{"compound": "orthorhombic MgO", "space_group": "No. 72", "system": "sulfur atom occupying an oxygen lattice site (site 1 of 3), 1 in every 24 substituted", "measured": "undoped MgO (Fm-3m): band gap 7.77 eV (reflectance)", "method": "TASK", "calculated largest energy gap near the Fermi level [eV]": 5.150, "calculated HOMO-LUMO energy gap ΔEHL [eV]": 5.150}
{"compound": "trigonal Hg2Cd2SSe3", "space_group": "No. 156", "system": "neutral selenium vacancy (site 2 of 3), supercell of 32 atoms", "method": "HISS", "calculated largest energy gap near the Fermi level [eV]": 1.722, "calculated HOMO-LUMO energy gap ΔEHL [eV]": 1.722}
{"compound": "tetragonal Ni2ScP2", "space_group": "No. 139", "system": "neutral nickel vacancy, supercell of 25 atoms", "method": "PBEsol+DMFT", "largest long-lived d-shell local moment in the paramagnetic state [Bohr magnetons]": 0.035, "largest unscreened (instantaneous) d-shell local moment [Bohr magnetons]": 0.960}
{"compound": "trigonal GaIn2Se2S", "space_group": "No. 156", "system": "bromine atom occupying a selenium lattice site (site 2 of 4), 1 in every 16 substituted", "method": "HSE06+D3(BJ)", "calculated HOMO-LUMO energy gap ΔEHL [eV]": 0.000}